DFT results

| Formula | Space group | Theory | Rigidity modulus [GPa] | Young's modulus (Y) [GPa] | Negative ratio of transverse to axial strain | Mass density [g/cm^3] | Hydrostatic bulk modulus [GPa] | AU | experiment |
|---|---|---|---|---|---|---|---|---|---|
| FeNi₃Al₄ | P4/mmm | r²SCAN | 81.9 | 209 | 0.28 | 5.89 | 155 | 1.8 | - |
| V₂IrPd₃ | Pmm2 | r²SCAN | 81.6 | 216 | 0.32 | 11.9 | 204 | 1.4 | - |
| NbOF₃ | Cmcm | r²SCAN+rVV10 | 51.3 | 125 | 0.21 | 4.30 | 40.6 | 6.4 | - |
| NbMnAs | Pnma | r²SCAN | 81.9 | 209 | 0.28 | 8.20 | 155 | 0.50 | - |
| ZrCo₂RuB | P4/mmm | r²SCAN | 113 | 286 | 0.27 | 8.62 | 205 | 0.43 | - |
| La₄AuO₇ | C2/m | r²SCAN | 49.4 | 130 | 0.32 | 7.53 | 109 | 1.7 | - |
| Ba₆Rh₅O₁₅ | R32 | r²SCAN | 44.9 | 116 | 0.29 | 6.70 | 90.6 | 0.34 | - |
| Ba6Sr2RhPd | Fm-3m | r²SCAN | 9.3 | 23.0 | 0.24 | 3.98 | 14.9 | 0.03 | - |
| La₆CBi₂N | Fm3̄m | r²SCAN+rVV10 | 40.5 | 102 | 0.26 | 7.78 | 72.3 | 0.14 | - |
| BiScS3 | P21/m | r²SCAN+rVV10 | 14.1 | 36.6 | 0.30 | 4.63 | 14.2 | 23 | - |
| Mn7F18 | P-1 | r²SCAN+U | 14.6 | 37.1 | 0.27 | 3.20 | 23.8 | 2.2 | - |
| NaFe₂F₆ | P4₂nm | r²SCAN+U | 29.1 | 77.9 | 0.34 | 3.69 | 79.8 | 2.0 | - |
| In₂Sn₂O₇ | Fd3̄m | r²SCAN | 80.8 | 212 | 0.31 | 7.17 | 187 | 0.64 | - |
| SrGa2S4 | Fddd | r²SCAN | 25.3 | 63.4 | 0.25 | 3.55 | 41.7 | 0.50 | - |
| Cu₂NiO₄ | I4₁/a | r²SCAN+U | 62.0 | 163 | 0.32 | 6.16 | 148 | 1.2 | - |
| hedenbergite (CaFeSi₂O₆) | - | r²SCAN+U | 51.1 | 134 | 0.31 | 3.64 | 112 | 1.3 | shear modulus 61 GPa (hedenbergite, single crystal, 298 K, isotropic average), density 3.5 g/cm³ (hedenbergite, specific gravity, natural mineral), bulk modulus 117 GPa (monoclinic clinopyroxene, single crystal, 300 K, single-crystal XRD in diamond anvil cell) |
| Ta₂Se | P4/nmm | r²SCAN+rVV10 | 48.0 | 122 | 0.27 | 12.9 | 66.7 | 2.6 | - |
| TaV₄W | F4̄3m | r²SCAN | 94.7 | 250 | 0.32 | 10.9 | 233 | 0.00 | - |
| Sb2Se3 | P21/c | r²SCAN+rVV10 | 14.0 | 33.9 | 0.21 | 5.57 | 16.7 | 1.7 | Sb2Se3 (Pnma): density 5.81 g/cm³ (300 K), bulk modulus 30 GPa (powder, pressure-volume equation of state) |
| TiAuIn | F4̄3m | r²SCAN | 47.1 | 125 | 0.32 | 9.60 | 118 | 0.35 | - |
| NaPr₂(SO₄)₂F₃ | C2/c | r²SCAN | 45.7 | 118 | 0.29 | 4.57 | 92.2 | 0.21 | - |
| Y₂Pt₄CuAl₃ | P4̄m2 | r²SCAN | 40.3 | 110 | 0.37 | 10.2 | 141 | 0.80 | - |
| Pd₄Pt₃P₂ | P1̄ | r²SCAN | 37.5 | 105 | 0.40 | 12.7 | 174 | 2.8 | - |
| V5Rh6Ge | Immm | r²SCAN | 112 | 289 | 0.29 | 9.61 | 225 | 0.48 | - |